compound  space group  case  functional  ΔE$_{f}$ [eV/atom]  lab value
Ti$_{2}$O$_{3}$(C$_{2}$O$_{4}$)  P2/m, monoclinic  -  r2SCAN+rVV10  -2.30  -
K$_{5}$Ti$_{3}$O$_{6}$F$_{5}$  P2$_{1}$/m, monoclinic  spin-unpolarized  r2SCAN+rVV10  -3.14  -
LuRh$_{3}$B$_{2}$  P6/mmm, hexagonal  -  r2SCAN  -0.76  -
sulvanite copper niobium selenide  P$\bar{4}$3m, cubic  -  HSE06  -0.67  -
vanadium antimonate  C2/c, monoclinic  -  r2SCAN  -2.01  -
L12 LaSn3  Pm-3m  -  r2SCAN  -0.56  formation enthalpy -242.8 kJ/mol, or -0.6291 eV/atom (powder, direct calorimetry)
TbVO4  I41/amd  -  r2SCAN  -3.31  -
Li2ZnF4  Cmmm  -  rev-vdW-DF2  -2.72  -
Li2GeSe3  Cmc21  -  HSE06  -0.89  -
sodium lutetium fluoride  Cmc2$_{1}$, orthorhombic  -  r2SCAN+rVV10  -3.84  -
LiNb$_{2}$S$_{4}$  R$\bar{3}$m, rhombohedral  -  r2SCAN+rVV10  -1.40  -
LiZrAs  Pnma, orthorhombic  -  r2SCAN  -0.97  -
NbSbHTe  R3m  -  PBE  -0.24  -
PdPt$_{2}$CdIn$_{2}$  Cmmm, orthorhombic  -  r2SCAN+rVV10  -0.50  -
La$_{4}$H$_{9}$  P4/mmm, tetragonal  -  r2SCAN+rVV10  -0.74  -
Zr$_{2}$Be$_{2}$P$_{3}$  R$\bar{3}$m, rhombohedral  -  r2SCAN  -0.93  -
KTlSe  P4/nmm, tetragonal  -  HSE06  -0.75  -
ordered K$_{0.5}$Na$_{0.5}$AuH$_{3}$  P4/nmm, tetragonal  -  r2SCAN  -0.19  -
titanium nitride fluoride  P4/nmm, tetragonal  -  r2SCAN+D4  -2.54  -
Y$_{3}$Pd$_{2}$Pt$_{4}$In$_{3}$  C2/m, monoclinic  -  PBEsol  -0.90  -
zirconia  P$\bar{4}$3m, cubic  -  r2SCAN  -3.70  ZrO2 (phase not stated): formation enthalpy -266 kcal/mol, or -3.84 eV/atom
Hf$_{5}$N$_{4}$Se$_{4}$  P2/m, monoclinic  -  r2SCAN+rVV10  -1.79  -
distrontium cuprate  Immm, orthorhombic  -  r2SCAN  -2.33  -
LuYAu$_{2}$  Fm$\bar{3}$m, cubic  -  r2SCAN  -0.91  -
AcRu$_{2}$As$_{2}$  I4/mmm, tetragonal  -  r2SCAN  -0.84  -
NaBiS2  C2/c  -  r2SCAN  -0.86  -
S4O11  P1  -  r2SCAN+rVV10  -1.12  -
LiBa2TcO6  Fm-3m  -  vdW-DF-cx  -2.37  -
Bi$_{4}$SnTe$_{4}$  P$\bar{3}$m1, trigonal  -  optB86b-vdW  -0.19  -
SrTl2Sn  P4/mmm  -  r2SCAN  -0.33  -
NaCaScF$_{6}$  P3, trigonal  -  r2SCAN  -3.96  -
Na$_{2}$LiFeF$_{6}$  Fm$\bar{3}$m, cubic  -  r2SCAN+U  -2.88  -